We ran PBEsol on Cd$_{3}$FeNi$_{4}$ (P4/mmm) and found that its mean atomic volume is 14 Å³/atom. We ran r²SCAN on Nb4GaC2P (P-6m2) (at 4.5 GPa) and found that its density of states N(E) averaged over approximately E$_{F}$ ± 0.2 eV is 0.352 states/eV per atom. We ran r²SCAN on CaB4O7 (Cmcm) (+2.4% biaxial strain in the (001) plane) and found that its maximum distance from B to its first-shell neighbors is 1.724 Å and its lattice strain perpendicular to the (001) planes is -1.366 %. When Cu$_{6}$Hf$_{3}$TiZr$_{2}$ (Cmm2) is calculated with r²SCAN, the density of states N(E) averaged over approximately E$_{F}$ ± 0.4 eV is 0.536 states/eV per atom. We ran r²SCAN on C$_{4}$MoSiW$_{2}$ (P3m1) (-2% biaxial strain in the (0001) plane) and found that its lattice strain perpendicular to the (0001) planes is 1.462 %. We ran PET-OMat-S (machine-learned potential) on VFeCoPd (Pmmm) (remark: without LO-TO splitting) and found that its maximum zone-center phonon frequency (no LO-TO splitting) is 249 cm⁻¹. We ran PBEsol on CuScTe$_{2}$ (R$\bar{3}$m) and found that its density of states N(E) averaged over approximately E$_{F}$ ± 0.2 eV is 0.148 states/eV per atom, its shear modulus (VRH average) is 21.87 GPa, its aggregate Young's modulus Y (VRH) is 59.29 GPa, its C$_{11}$ is 104.5 GPa, its C$_{12}$ is 41.79 GPa and its C$_{13}$ is 53.84 GPa. We ran r²SCAN on BaCaScTiO6 (#216) and found that its ΔH$_{f}$ is -3.2 eV atom⁻¹. When Bi$_{4}$InSe$_{7}$ (P$\bar{3}$m1) is calculated with r²SCAN+D3(BJ), the mean atomic volume is 28 Å³/atom. When Mn$_{5}$P$_{3}$ (I4/mcm) is calculated with PBEsol, the ΔH$_{f}$ is -0.5 eV atom⁻¹. We ran v2-sregTM on Cr3Rh4 (I4/mmm) and found that its calculated band gap E$_{g}$ is 0.0 eV. When Pd$_{2}$PtV$_{3}$ (P4/mmm) is calculated with AM05, the ΔH$_{f}$ is -0.3 eV atom⁻¹. When Ba$_{2}$NiPtSb$_{2}$ (P$\bar{6}$m2) is calculated with LDA, the ΔH$_{f}$ is -0.7 eV atom⁻¹. When AlN$_{4}$ScY$_{2}$ (C2/m) is calculated with PBEsol, the minimum first-shell coordination distance d$_{min}$ of Y is 2.338 Å and the maximum distance from Y to its first-shell neighbors is 2.381 Å. When C$_{3}$Sn$_{2}$Zr$_{5}$ (R$\bar{3}$m) is calculated with optB86b-vdW (remark: doubtful: it includes the strain energy of another functional's geometry), the ΔH$_{f}$ is -0.9 eV atom⁻¹. When Mg$_{4}$Sn$_{3}$ (Immm) (+1.8% shear strain between [100] and [010]) is calculated with HSE06, the density of states N(E) averaged over approximately E$_{F}$ ± 0.2 eV is 0.321 states/eV per atom, the elastic strain energy is 0.386 meV per atom and the shear stress is 0.286 GPa. When ordered Cd$_{0.75}$Hg$_{0.25}$Te (Pm$\bar{3}$m) is calculated with LDA, the calculated band gap E$_{g}$ is 0.0 eV. Measurements on Cd0.75Hg0.25Te (alloy, F-43m) find an optical gap of 1.15 eV (film, electrodeposited as x = 0.72, annealed at 300 C with Hg loss, optical absorption). When CdO$_{4}$Se (Pmn2$_{1}$) (on the lattice of CdSO4) is calculated with PBE0@PBE, the calculated band gap E$_{g}$ is 4.9 eV. When CaCoRh4P2 (Immm) is calculated with r²SCAN, the mean atomic volume is 15 Å³/atom. We ran SCAN on NO$_{2}$PbTa (P4mm) (on the lattice of CaTaNO2) and found that its calculated band gap E$_{g}$ is 1.3 eV. We ran PET-OMat-S (machine-learned potential) on Ge$_{5}$Pb$_{3}$Se$_{2}$Te$_{6}$ (Cm) and found that its mean atomic volume is 30 Å³/atom. When NbO$_{11}$PbTaV$_{2}$ (R3m) (+2% biaxial strain in the (0001) plane, other dimensions held) is calculated with r²SCAN, the elastic strain energy is 7.898 meV per atom and the direction-averaged in-plane stress σ$_{ip}$ (positive for tension) is 4.371 GPa. When Se$_{4}$SnZr (P2/m) is calculated with rev-vdW-DF2, the ΔH$_{f}$ is -0.8 eV atom⁻¹. We ran HSE06 on Cs$_{2}$InSb (P2$_{1}$/m) and found that its mean atomic volume is 50 Å³/atom. When Cs$_{2}$NaP (P6$_{3}$/mmc) is calculated with vdW-DF3-opt2, the bulk modulus B is 12 GPa. When Al$_{2}$Ru (I4/mmm) (+0.5% uniaxial strain along [001]) is calculated with PBEsol, the calculated band gap E$_{g}$ is 0.0 eV. Experimentally, unstrained Al2Ru (Fddd) has a band gap of 0.3 eV (polycrystal, 95% dense, Arrhenius fit of resistivity above 500 K). We ran rMGGAC on AlAsSiS (P3m1) (-1% biaxial strain in the (0001) plane) and found that its electron effective mass m* is 0.60 m0. We ran HSE06 on BaSb$_{2}$Zn (P4/nmm) (+2.4% biaxial strain in the (001) plane) and found that its mean atomic volume is 31 Å³/atom. We ran r²SCAN on Ba$_{2}$GePt$_{4}$Sb$_{3}$ (P$\bar{4}$m2) (+0.8% biaxial strain in the (110) plane) and found that its elastic strain energy is 0.952 meV per atom and its direction-averaged in-plane stress σ$_{ip}$ (positive for tension) is 0.923 GPa. We ran WC on Ir$_{8}$Nb (I4/mmm) and found that its calculated band gap E$_{g}$ is 0.0 eV. When GaLaSn (P6/mmm) is calculated with SevenNet-0 (machine-learned potential) (remark: without LO-TO splitting), the maximum zone-center phonon frequency (no LO-TO splitting) is 204 cm⁻¹. When Al$_{2}$CuNi$_{3}$ (P3m1) (-1.2% biaxial strain in the (11-20) plane) is calculated with HSE06, the mean atomic volume is 12 Å³/atom.